Calculated properties

| formula | symmetry | system | method | remark | result | experiment |
|---|---|---|---|---|---|---|
| zincblende boron phosphide | - | - | PBE0 | - | computed smallest direct gap 5.054 eV | BP (F-43m): smallest direct gap = 4.25 eV (film, photo- and electroreflectance) |
| HfTiW₂Si₄ | Pmm2 | - | SCAN | doubtful: it includes the strain energy of another functional's geometry | ΔH_f -0.17 eV per atom | - |
| Sn₂OF₅ | C2/m | - | PBEsol | - | volume 14.0 Å³ per atom | volume = 14.19 Å³/atom (293 K, diffraction) |
| ordered AlP₀.₅As₀.₅ | P3m1 | -2.4% [0001] uniaxial strain, lateral dimensions fixed | PBEsol | - | elastic strain energy 6.426 meV per atom; σ (uniaxial, tension positive) -3.942 GPa | - |
| tetragonal BiOI | P4/nmm | -0.8% biaxial strain in the (001) plane | PBE+D3(BJ) | - | lattice strain perpendicular to the (001) planes 0.795 % | - |
| Cd₃ZnTe₂Se₂ | Cmm2 | - | PBE | - | computed electronic band gap 0.45 eV | - |
| spinel Sn3N4 | Fd-3m | - | HSEsol | - | computed smallest direct gap 1.579 eV | band gap = 1.55 eV (γ, spinel) |
| Mg2Ag3In3 | P-6m2 | - | PET-MAD-S 1.6 (machine-learned potential) | - | volume 20.0 Å³ per atom | - |
| Zr₄CrN₅ | I4/m | - | r²SCAN | - | volume 11.6 Å³ per atom | - |
| Sc₂InGaO₆ | R3 | under uniaxial strain of -1.5% in the [11̄00] direction | PBEsol | - | effective mass of electrons 0.43 m_0 | - |
| NaBr (sodium bromide) | Pm3̄m | cell parameters taken from NaCl | PBEsol | - | computed smallest direct gap 3.977 eV | unstrained NaBr (NaCl structure, Fm-3m): band gap = 7.5 eV |
| MgZnSi4O10 | Amm2 | - | PBE | - | m_h* (harmonic average over directions) 3.340 m_0; polycrystalline shear modulus in the Voigt-Reuss-Hill approximation 81.05 GPa; E_Hill 210.2 GPa; Poisson's ratio (Hill) 0.296; longitudinal wave speed c_L in a polycrystal 8.566 km/s | - |
| rutile germanium dioxide | - | +1% isotropic strain within the (001) plane | PBE+D3(BJ)-ATM | - | minimum optical phonon frequency ω_min at the Γ point (imaginary modes negative) 149.7 1/cm; average high-frequency dielectric constant 4.562; directionally averaged long-wavelength refractive index 2.136 | unstrained GeO2 (P42/mnm): electronic permittivity = 4.1 (in the basal plane); unstrained GeO2 (tetragonal, rutile, P42/mnm): refractive index = 2.05 |
| Bi₂Sb₄Se₃Te₆ | - | two-dimensional (2D) nanosheet, in-plane ε_xx = ε_yy = +4% | HSE06 | - | computed smallest direct gap 0.868 eV | - |
| Sc₂YAlN₄ | Cm | cell parameters taken from Sc₂InAlN₄ | PBE | doubtful: the gap is so narrow that the bands may be inverted | m_h* (harmonic average over directions) 0.439 m_0 | - |
| MgAl₂S₂Se₂ | R3̄m | -0.8% isotropic strain within the (0001) plane | MACE-MPA-0+D3(BJ) (machine-learned potential) | without LO-TO splitting | highest Γ-point phonon frequency 569 1/cm | - |
| MoSSe | - | two-dimensional (2D) nanosheet | PBEsol | doubtful | vacuum work function 4.46 eV | - |
| zincblende Si₀.₅Sn₀.₅ | - | - | PBEsol | - | computed electronic band gap 0.46 eV | - |
| NdOCl (neodymium oxychloride) | Cmme | under uniaxial strain of -1% in the [100] direction | PBE | - | volume 18.6 Å³ per atom | unstrained NdOCl (P4/nmm): volume = 18.25 Å³/atom (diffraction) |
| WIrCoAl | P4mm | - | PBEsol | - | crystal density 14.70 g cm⁻³; average nearest-neighbour interatomic distance 2.522 Å; a 2.783 Å; length of lattice vector c 6.736 Å; average W-site bond length (14 nearest neighbors) 2.802 Å | - |
| RuPtAg₂Al₈ | C2 | - | r²SCAN | doubtful: it includes the strain energy of another functional's geometry | ΔH_f -0.21 eV per atom | - |
| Ti₂PbC MAX phase | - | -0.75% isotropic strain within the (0001) plane | optB88-vdW | - | density of electronic states g(E) within roughly 0.2 eV on either side of the Fermi level 0.530 states/eV per atom | - |
| ScGaO₃ | R3c | -1% isotropic strain within the (0001) plane | PBEsol | - | elastic strain energy 2.612 meV per atom; mean in-plane stress (negative in compression) -3.930 GPa | - |
| AgCo2Sn | Pmm2 | - | PBEsol | - | electron spin polarization in an energy window around E_F -64.15 %; largest local spin magnetic moment μ_spin 1.307 Bohr magnetons | - |